orthorhombic Ba7Y3S2 in #65 by HSEsol => D(E) averaged from about 0.4 eV below to about 0.4 eV above EF 1.281 states/eV per atom
orthorhombic ordered In0.2Ga0.8P0.6Sb0.4 in #44 by DFT-r2SCAN => ΔHf -0.30 eV/atom
tetragonal V7Cr in #139 by DFT-r2SCAN => lattice constant a 4.181 angstrom, c-axis length 11.88 angstrom, mass density 6.536 g/cc, average distance from each atom to its closest neighbor 2.552 angstrom
AuZn5 in P4/mmm by DFT-HSE06 (remark: doubtful: it includes the strain energy of another functional's geometry) => ΔHf -0.02 eV/atom
orthorhombic Mo3NbCN3 in #38 by TM => ΔHf -0.43 eV/atom
inverse Heusler Mn2CoAl by PBEsol+SOC (remark: doubtful) => maximum atom-resolved spin moment 2.418 Bohr magnetons, magnitude of the largest atomic orbital magnetic moment 0.034 Bohr magnetons
rhombohedral RbO3I in #160 by AM05 => calculated E_gap 2.85 eV; vs experiment: optical gap 4.0 eV (at an unstated temperature)
orthorhombic CaSiOSe2 in #19 by DFT-r2SCAN (remark: doubtful) => hole effective mass mh* harmonically averaged over directions 1.259 m_e